Simulation summary

| formula | space group | method | result | experiment |
|---|---|---|---|---|
| rock-salt RbCl | Fm-3m | RPBE | cell length a 6.915 Å | a = 6.53 Å (NaCl type) |
| Na2Zn3(SeO3)4 | #15 | DFT (PBEsol) | cell length a 12.230 Å; b 6.649 Å; c-axis length 14.681 Å; unit cell parameter beta 90.25 deg | - |
| cesium bismuth telluride | #12 | vdW-DF3-opt2 | cell length a 52.018 Å; b 4.415 Å; c-axis length 14.456 Å; unit cell parameter beta 101.48 deg | a = 51.92, b = 4.402, c = 14.512 Å (single crystal, 293 K, single-crystal X-ray diffraction, on the paper's own axes) |
| L12 ScRh3 | - | SCAN | cell length a 3.882 Å | a = 3.9 Å (diffraction) |
| green phase BaYb2CuO5 | - | r²SCAN+rVV10 | cell length a 11.984 Å; b 5.578 Å; c-axis length 7.038 Å | a = 12.065, b = 5.615, c = 7.057 Å (diffraction, on the paper's own axes) |
| dicalcium cuprate | #71 | r2SCAN meta-GGA | cell length a 3.246 Å; b 3.775 Å; c-axis length 12.133 Å | a = 3.259, b = 3.779, c = 12.239 Å (diffraction, on the paper's own axes) |
| NiAs-type PtSn | P63/mmc | revPBE+D3 | cell length a 4.107 Å; c-axis length 5.450 Å | a = 4.111, c = 5.439 Å (NiAs type (B8), X-ray diffraction) |
| Mn5Si3-type pentatitanium trisilicide | - | r2SCAN meta-GGA | cell length a 7.447 Å; c-axis length 5.109 Å | a = 7.47, c = 5.16 Å (D8_8, Mn5Si3 type) |
| tetragonal CsAuCl3 perovskite | - | MS2 | cell length a 7.474 Å; c-axis length 11.012 Å | a = 7.49, c = 10.87 Å (tetragonal perovskite superlattice) |
| niobium triselenide | #11 | vdW-DF2 | cell length a 10.540 Å; b 3.628 Å; c-axis length 16.342 Å; unit cell parameter beta 107.43 deg | - |
| D88 Zr5Si3 | - | HSEsol | cell length a 7.925 Å; c-axis length 5.507 Å | a = 7.87, c = 5.547 Å (impurity-stabilised (C, N, B or O)) |
| CsH2PO4 | P21/m | RPBE | cell length a 5.094 Å; b 6.706 Å; c-axis length 8.340 Å; unit cell parameter beta 109.01 deg | a = 7.912, b = 6.383, c = 4.882 Å (295 K, on the paper's own axes) |